Calculated properties

crystal & symmetry & method & V/N [Å³ per atom] & lab value \\
\hline
yttrium chromate(V) & I4_1/amd & PET-OMat-S (machine-learned potential) & 13.5 & volume 13.17 Å³/atom (diffraction) \\